First-principles data

C6H4Br2O2S [Pc], +2% biaxial strain in the (001) plane, other dimensions held by r²SCAN+D3(BJ)-ATM -> reciprocal of the direction-averaged inverse hole effective mass 8.092 m0, energy relative to the unstrained structure 0.584 meV/atom, average in-plane stress (σ$_{xx}$ + σ$_{yy}$)/2 (tensile > 0) 0.325 GPa
K$_2$H$_4$SnS$_2$O$_{10}$ [P$\bar{1}$] by MACE-MPA-0 (machine-learned potential) -> G$_{VRH}$ 7.53 GPa, VRH Young's modulus 20.35 GPa, Poisson's ratio ν$_H$ in the Hill approximation 0.351, aggregate compressional wave velocity V$_P$ 3.533 km/s, polycrystalline shear wave velocity 1.694 km/s, Debye temperature from elastic constants 234.5 K
Y$_3$GeS$_2$ [C2/c], in the La$_3$GeS$_2$ lattice by DFT (r2SCAN) -> mean nearest-neighbour distance 2.972 angstrom, average of the 6 shortest interatomic distances from the Y site 3.016 angstrom
CuSb [P21/m] by hybrid DFT (HSE06) -> calculated band-gap energy 0.00 eV
C$_{14}$H$_8$CuAs$_6$O$_2$ [P$\bar{1}$], at 3 GPa by r²SCAN+D3(BJ) -> atomic volume 11.7 Å^3/atom
InGa$_4$P$_2$Bi$_3$ [Imm2] by PET-MAD-S 1.6 (machine-learned potential) -> atomic volume 27.7 Å^3/atom
rutile-type iridium oxide, +1.12% shear deformation between [100] and [001] by hybrid DFT (HSE06) -> calculated band-gap energy 0.00 eV; vs expt.: unstrained IrO2 (rutile, P42/mnm): band gap 0 eV (metallic, no gap)
B1 yttrium nitride by DFT (LDA) -> atomic volume 14.1 Å^3/atom; vs expt.: volume 14.50 Å³/atom (diffraction)